Calculated properties

r²SCAN run on Zr3CuO (space group Cmcm) finished: bulk modulus K = 150 GPa
r²SCAN run on anti-K2NiF4-type K4OBr2 finished: bulk modulus K = 18 GPa
r²SCAN run on Co2MnAl (space group Fm-3m) finished: bulk modulus K = 197 GPa
r²SCAN run on YZn12 (space group I4/mmm) finished: bulk modulus K = 95 GPa
GGA-PBEsol run on Sc5Al4 (space group P6_3/mcm) finished: bulk modulus K = 74 GPa
r²SCAN run on NaZn2InTe4 (space group I-42m) finished: bulk modulus K = 36 GPa
r2SCAN+U run on LiMn2P3O10 (space group P2_1/m) finished: bulk modulus K = 99 GPa
r²SCAN run on Mg3Sn (space group P63/mmc) finished: bulk modulus K = 47 GPa
r²SCAN run on Ti4NbN4 (space group C2/m) finished: bulk modulus K = 238 GPa
r²SCAN run on BaSrZrSnO6 (space group F-43m) finished: bulk modulus K = 165 GPa
r²SCAN run on spiroffite (Mn2Te3O8) finished: bulk modulus K = 45 GPa
r²SCAN run on BaCdO2 (space group Pnma) finished: bulk modulus K = 93 GPa
r²SCAN run on Mg3MnNi8 (space group R3m) finished: bulk modulus K = 143 GPa
r²SCAN run on Mg2GeO4 (space group P-3m1) finished: bulk modulus K = 120 GPa; vs expt.: Mg2GeO4 (Pnma): bulk modulus = 124.6 GPa (powder, synchrotron XRD in a diamond-anvil cell)
r²SCAN run on delafossite CuGaO2 (space group R-3m) finished: bulk modulus K = 175 GPa; vs expt.: bulk modulus = 202 GPa (delafossite, powder)
r²SCAN run on LuFe2Al10 (space group Cmcm) finished: bulk modulus K = 120 GPa
r2SCAN+U run on Ca6Fe7V3O24 (space group I-43d) finished: bulk modulus K = 121 GPa
r²SCAN run on Ba3Pd6Tl5 (space group Immm) finished: bulk modulus K = 57 GPa
r²SCAN run on cubic perovskite KTaO3 finished: bulk modulus K = 209 GPa; vs expt.: bulk modulus = 235 GPa (cubic perovskite, adiabatic)
r²SCAN run on Tb5Ru2O12 (space group C2/m) finished: bulk modulus K = 171 GPa
r²SCAN run on ErAuAl4Ge2 (space group R-3m) finished: bulk modulus K = 93 GPa
r²SCAN run on AgMoO2(AsO4) (space group P2_12_12_1) finished: bulk modulus K = 39 GPa
r²SCAN run on V10In6C (space group P-31m) finished: bulk modulus K = 69 GPa
r²SCAN run on Y6Ga2Al (space group Pnma) finished: bulk modulus K = 57 GPa
r2SCAN+U run on Fe2O(PO4) (space group Pnma) finished: bulk modulus K = 139 GPa
r2SCAN+U run on BaCu(AsO4)F (space group P212121) finished: bulk modulus K = 76 GPa
r2SCAN+rVV10 run on BaPdIn2 (space group Cmcm) finished: bulk modulus K = 47 GPa
r²SCAN run on Co7Ni2 (space group P-31m) finished: bulk modulus K = 217 GPa
r2SCAN+rVV10 run on La7GeP5 (space group Cmcm) finished: bulk modulus K = 67 GPa
r²SCAN run on CaLa2Cu6 (space group P6/mmm) finished: bulk modulus K = 67 GPa
r2SCAN+rVV10 run on AgCd2AlS4 (space group Pmn2_1) finished: bulk modulus K = 67 GPa
r²SCAN run on Ca4TiN4 (space group P-1) finished: bulk modulus K = 97 GPa